DFT results

compound & symmetry & system & lab value & theory & remark & E$_{vac}$ − E$_F$ [eV] \\
\hline
niobium diselenide & No. 166 & sheet, number of layers: 4 & NbSe2 (P63/mmc): work function 5.9 eV & r²SCAN+rVV10 & - & 5.11 \\
SnSi$_2$CGe$_2$ & No. 156 & (11$\bar{2}$0) surface plane, 7.5 Å thick film & - & DFT-PBE & doubtful & 4.38 \\
1T-chromium ditelluride & No. 164 & sheet, 1 monolayer & - & DFT (LDA) & - & 5.22 \\
CoTe2 & P-3m1 & sheet, 1 layer & - & DFT-r2SCAN & - & 5.20 \\
CoPd & No. 47 & (110) surface plane, 8.5 Å thick film & - & DFT-PBEsol & - & 5.09 \\
SrCu2O3 & Cmmm & (100) surface, 9.8 Å film & - & DFT-PBEsol & - & 4.31 \\
HfTiGe2Si2 & C2 & (100) surface, 4.3 Å film & - & DFT (LDA) & - & 4.37 \\
TaW3Mo & Fmm2 & (010) surface, 9.0 Å film & - & DFT-r2SCAN & - & 4.77 \\
FeCoO$_4$ & No. 10 & sheet, number of layers: 2 & - & DFT (LDA) & - & 7.82 \\
nickel ditelluride & - & (10-10) film, roughly 10 Å in thickness, outermost Te sites occupied by P & - & DFT-PBE & - & 4.92 \\
HfNbN$_2$ & No. 164 & (11$\bar{2}$0) surface plane, 6.0 Å thick film & - & DFT-PBE & - & 3.49 \\
TaNbSn$_4$Se$_{12}$ & - & sheet & - & DFT-PBEsol & - & 5.43 \\
hexagonal molybdenum phosphide & - & (11$\bar{2}$0) surface plane, 8.0 Å thick film & - & optB88-vdW & - & 4.73 \\
low-temperature Ni$_3$Sn$_2$ & - & (001) surface plane, 8.2 Å thick film & - & DFT-r2SCAN & - & 4.74 \\
PtSTe & No. 156 & (11$\bar{2}$0) surface plane, 9.6 Å thick film & - & DFT-PBEsol & - & 5.06 \\
CoPt & - & (11-20) film, approx. thickness: 8 Å, orientation: {110} (parent cubic basis), substitution: Ir for outermost Co & - & DFT-PBE & - & 5.14 \\
FeSi-type osmium monosilicide & No. 198 & (001) surface plane, 4.8 Å thick film & - & DFT-HSE06 & - & 5.30 \\
ordered Ta$_{0.5}$Nb$_{0.5}$C & No. 166 & (11$\bar{2}$0) surface plane, 9.4 Å thick film & - & DFT (LDA) & - & 4.20 \\
niobium phosphide & No. 109 & (100) surface plane, 8.4 Å thick film & - & rev-vdW-DF2 & - & 4.86 \\
ScCuSi & No. 189 & (10$\bar{1}$0) surface plane, 21.9 Å thick film & - & PW91 & - & 2.83 \\
TiCrN$_2$ & No. 123 & (110) surface plane, 8.4 Å thick film & - & DFT-PBE & - & 3.37 \\
VWMoSi$_6$ & No. 42 & (100) surface plane, 9.1 Å thick film & - & DFT-PBE & - & 4.20 \\
La$_3$Mg & No. 221 & (111) surface plane, 5.8 Å thick film & - & DFT-PBE & - & 3.11 \\
Cd2SSe & R-3m & (11-20) surface, 6.0 Å film & - & DFT-PBE & - & 5.03 \\